DFT results

1. CdCs₂Ge₃S₈ in P2₁2₁2₁, No. 19: B3LYP a-axis lattice constant 7.664 angstrom, lattice parameter b 14.161 angstrom, unit-cell edge length c 17.582 angstrom; vs lab value: a = 7.419, b = 12.51, c = 17.084 Å (293 K, diffraction, on the paper's own axes)
2. galenobismutite (Bi₂PbS₄): BLYP (remark: it relaxed far from the starting structure) volume per atom 30 Å³/atom; vs lab value: volume 25.19 Å³/atom (diffraction)
3. spinel CdIn₂S₄: revPBE+D3 (remark: of the electrons alone, at long wavelengths) refr. index 2.63, optical anisotropy Δn 0.000; vs lab value: refractive index 2.55
4. BaLa2In2S7 in Pbam: vdW-DF2 calculated smallest direct gap 1.15 eV
5. Heusler Ru₂SnTi: r2SCAN+rVV10, corrected for spin-orbit coupling heat of formation -0.7 eV/atom
6. monoclinic CdO₃Si: rVV10 a-axis lattice constant 7.044 angstrom, lattice parameter b 7.364 angstrom, unit-cell edge length c 15.258 angstrom, β angle 94.63 °; vs lab value: a = 6.946, b = 7.256, c = 15.07 Å (on the paper's own axes)
7. CaCuO₇P₂ in P2₁/c, No. 14: r2SCAN+rVV10 spin moment per Cu atom 0.72 μB
8. gamma-CuI in F-43m: r²SCAN static dielectric constant ε_0 7; vs lab value: static permittivity 6.5
9. cotunnite-type Br₂Pb: RPBE volume per atom 48 Å³/atom; vs lab value: volume 30.34 Å³/atom (diffraction)
10. NbNi3 in Pmmn: vdW-DF3-opt2 a-axis lattice constant 4.226 angstrom, lattice parameter b 5.079 angstrom, unit-cell edge length c 4.523 angstrom; vs lab value: a = 4.26, b = 5.116, c = 4.565 Å (diffraction, on the paper's own axes)
11. InBr in Cmcm: B3LYP (remark: it relaxed far from the starting structure) electronic part of the relative permittivity (ε_el) 2.76; vs lab value: electronic permittivity 6.5
12. Br₃CsMn in P6₃/mmc, No. 194: B3LYP calculated VBM–CBM gap 4.9 eV
13. CeS in Fm-3m, No. 225: revTPSS heat of formation -2.1 eV/atom; vs lab value: formation enthalpy -459.4 kJ/mol (298 K)
14. anti-ReO3 Cu₃N, on the r2SCAN structure: r2SCAN's gap plus its shift to 300 K, by r2SCAN's harmonic phonons, and in part a learned potential's expansion of a structure that it relaxed and DFT didn't calculated VBM–CBM gap 0.3 eV; vs lab value: optical gap 1.92 eV (anti-ReO3, UV-vis absorption)
15. cubic O₂Zr: SCAN (remark: without LO-TO splitting) highest Γ-point phonon frequency 572 cm-1; vs lab value: O2Zr (monoclinic, P21/c): highest zone-centre phonon 753 cm⁻¹ (powder, Raman spectroscopy)
16. m-Li₂O₃Zr: revPBE a-axis lattice constant 5.560 angstrom, lattice parameter b 9.117 angstrom, unit-cell edge length c 5.521 angstrom, β angle 113.66 °; vs lab value: a = 5.422, b = 9.022, c = 5.419 Å (neutron powder diffraction, on the paper's own axes)
17. C₆Cr₂₃ in Fm-3m, No. 225: r2SCAN0 calculated smallest direct gap 0.57 eV
18. antifluorite Na₂Te: BEEF-vdW calculated VBM–CBM gap 2.1 eV
19. Cr₅Ge₃ in I4/mcm, No. 140: PET-OMat (a learned potential that was trained on PBE), at its own relaxed structure and not DFT's volume per atom 13 Å³/atom
20. α-O₈P₂Sr₃ in R-3m, No. 166: r2SCAN0 calculated VBM–CBM gap 8.8 eV
21. Cu₂Mg in Fd-3m, No. 227: B3LYP heat of formation -0.2 eV/atom; vs lab value: formation enthalpy -33.55 kJ/mol, or -0.1159 eV/atom (298 K)
22. montebrasite (AlHLiO₅P): GGA-PBE heat of formation -2.3 eV/atom
23. GaNTi₂ in P6₃/mmc, No. 194: revPBE volume per atom 13 Å³/atom
24. BiCuOSe in P4/nmm, No. 129: revPBE elastic modulus C33 85.3 GPa, elastic modulus C44 18.1 GPa, elastic modulus C66 36.3 GPa